DFT results

Sn5Te6 (R-3m) | DFT-r2SCAN | net magnetization: 0.00 Bohr magnetons per atom
SnTaS2 (P63/mmc, no. 194), gap: HSE06, wavelength: 248, period: 100, width: 30, height: 200 | r2SCAN, with independent particles | optical constant n of the film at a wavelength of 248 nm: 2.72 | k_film(248 nm): 1.59
Ti4AgIn (Cmmm, no. 65) | DFT-r2SCAN | r2SCAN electron-phonon resistivity at 300 K in the lowest-resistivity direction, including any SOC correction: 34.46 micro-ohm cm
chalcopyrite MgGeAs2 | r2SCAN+rVV10 | lattice contribution to the thermal conductivity at 300 K, maximized over direction (Boltzmann equation, r2SCAN functional): 15.89 W/m-K
Ti2NbSn (Cmcm) | DFT-r2SCAN | theoretical density: 7.09 g/cm³ | energy relative to the most stable decomposition products: -51 meV/atom | cohesion energy: 5.12 eV atom⁻¹ | Fermi-level density of states: 0.87 per eV per atom
Fe21O23 (P1, no. 1) | Meep, on r2SCAN+U with the gap of HSE06 | wire-grid PER at 365 nm: 3.6 dB | wire-grid polarizer transmittance at 365 nm: 89 %
LaGaTe2 (R-3m, no. 166) | r2SCANh | formation energy from the elements: -1.20 eV atom⁻¹
Cs2Ce2Se5 (Cmce, no. 64) | DFT-HSE06 | calculated minimum direct energy gap: 1.15 eV
Ca5Zn3 (I4/mcm) | DFT-r2SCAN | maximum local magnetic moment: 0.19 Bohr magnetons | net magnetization: 0.02 T | spin polarization ratio at the Fermi energy (absolute value): 5 % | lowest energy among non-FM spin configurations, referenced to FM: 10 meV per magnetic atom
Sn2P2Se6 (P21/c) | AMSET without the carriers' screening of phonons (r2SCAN's bands fitted to HSE06's, with spin-orbit coupling) | p-type carrier mobility at 900 K computed with AMSET: 2 cm2/V·s | (S²σ)_max for hole doping (AMSET, T = 900 K): 3.1 μW/(cm K²) | Seebeck coefficient calculated with AMSET at 900 K and a hole concentration of 10¹⁹ cm⁻³: 501 μV K⁻¹ | peak p-type ZT at 900 K with an assumed lattice thermal conductivity: 0.26 | second-best-axis μp at 900 K computed with AMSET: 2 cm2/V·s | intrinsic hole–polar-phonon scattering rate at 900 K: 666.6 per ps
ordered ZnTe0.25Se0.75 (R3m, no. 160) | Boltzmann equation in r2SCAN+rVV10 | coherence fraction κC/(κP + κC) at 300 K from r2SCAN BTE calculations: 1.60 % | lattice thermal conductivity anisotropy ratio κ_max/κ_min at 300 K (BTE, r2SCAN): 1.28 | minimum principal component of κph(300 K) from the BTE at the r²SCAN level: 10.22 W/m-K | ⟨Γ/ω⟩ (phonon BTE, r2SCAN, 300 K): 1.01 % | average lattice thermal conductivity at 300 K from the Boltzmann transport equation with r2SCAN: 12.13 W/m-K
Ag2MgSiS4 (Pc) | DFT-r2SCAN | ε∞: 5.22
AgZnInSe3 (I-42d, no. 122) | DFT-r2SCAN | high-frequency dielectric constant ε∞ (r2SCAN): 7.64
sulvanite-type Cu3TaSe4 | DFT-HSE06 | calculated minimum direct energy gap: 3.10 eV | calculated band gap with SOC: 2.49 eV | theoretical density: 6.00 g/cm³ | energy relative to the most stable decomposition products: -127 meV/atom; vs experiment: band gap 2.43 eV (powder, optical absorption)
CaAl2O4 (P21/m, no. 11) | HSE06, without spin-orbit coupling | calculated energy gap of the photodiode's absorbing layer: 6.89 eV
Fe9Al7O24 (P1, no. 1) | r2SCAN+U | volume: 10.0 Å³ per atom
V2IrC (P63/mmc, no. 194) | Ziman's formula (on r2SCAN's electron-phonon coupling, with PBEsol's spin-orbit correction) | relative increase in electron-phonon resistivity with temperature at 300 K in r²SCAN (spin-orbit correction included, if any): 0.406 % per K
ordered Cd0.5Zn0.5Se0.5S0.5 (R3m, no. 160) | Boltzmann equation in r2SCAN+rVV10 | coherence fraction κC/(κP + κC) at 300 K from r2SCAN BTE calculations: 1.59 % | lattice thermal conductivity anisotropy ratio κ_max/κ_min at 300 K (BTE, r2SCAN): 1.08 | minimum principal component of κph(300 K) from the BTE at the r²SCAN level: 5.03 W/m-K | ⟨Γ/ω⟩ (phonon BTE, r2SCAN, 300 K): 3.09 % | average lattice thermal conductivity at 300 K from the Boltzmann transport equation with r2SCAN: 5.17 W/m-K
AgCuZnSiTe4 (I-4, no. 82), temperature: 300 | derived from AMSET without the carriers' screening of phonons (r2SCAN's bands fitted to HSE06's, with spin-orbit coupling), and from the phonons' Boltzmann equation (r2SCAN+rVV10) | dimensionless figure of merit at 600 K, optimized over hole concentration, with the phonon thermal conductivity scaled from 300 K: 0.59
ordered Ba0.2Sr0.8O (C2/m, no. 12) | PBE0 (remark: without LO-TO splitting) | highest Γ-point phonon frequency: 415 cm-1
cubic perovskite SrFeO3 | DFT-r2SCAN | shear modulus μ: 105 GPa | tensile modulus: 256 GPa
Zr2SnO6 (P-31m, no. 162) | DFT-HSE06 | calculated electronic band gap: 3.98 eV
PdSe (P42/mmc, no. 131) | DFT-HSE06 | calculated minimum direct energy gap: 0.64 eV | calculated band gap with SOC: 0.13 eV; vs experiment: PdSe (B34, P42/m): band gap 0.2 eV (polycrystal, thermal gap, n-type)
SmTaN2 (P63/mmc, no. 194) | DFT-r2SCAN | smallest principal plasma frequency ħω_p: 1.86 eV | ratio of the two largest principal plasma energies (smaller/larger): 0.78 | flat-surface solar absorptance: 50 % | daylight transmittance at a film thickness of 10 nm: 21 % | LSPR quality factor −ε′/ε″ (λ = 633 nm): 0.00 | spectral reflectance at 633 nm: 50 %
Li2CuSb (F-43m, no. 216), (331) surface plane | DFT-r2SCAN (remark: may be polar) | specific surface energy: 0.59 J/m^2
Cu2InGaTe4 (I-4) | DFT-HSE06 | calculated electronic band gap: 1.16 eV; vs experiment: Cu2InGaTe4 (alloy, I-42d): band gap 1.27 eV (film, optical absorption)
GdAlO3 perovskite | Boltzmann equation in r2SCAN (remark: without scattering by spins) | lattice thermal conductivity anisotropy ratio κ_max/κ_min at 300 K (BTE, r2SCAN): 1.28 | minimum principal component of κph(300 K) from the BTE at the r²SCAN level: 8.64 W/m-K | r2SCAN direction-averaged lattice thermal conductivity κL at 300 K: 9.9 W/m-K
Fe2C (Pnnm, no. 58) | optB88-vdW | net magnetization: 1.05 Bohr magnetons per atom; vs experiment: Fe2C (ε): saturation moment per atom 1.15 μB
NiSi (Pmmn) | DFT-r2SCAN | net magnetization: 0.00 Bohr magnetons per atom
CsAg2NbSe4 (Ama2, no. 40) | r2SCAN+rVV10 | volume: 30.5 Å³ per atom
Ta4CN3 (Pm-3m), (100) surface | DFT-r2SCAN | specific surface energy: 1.25 J/m^2
CaBi2 (Cmcm, no. 63) | DFT-r2SCAN | volume: 31.2 Å³ per atom; vs experiment: volume 30.82 Å³/atom (diffraction)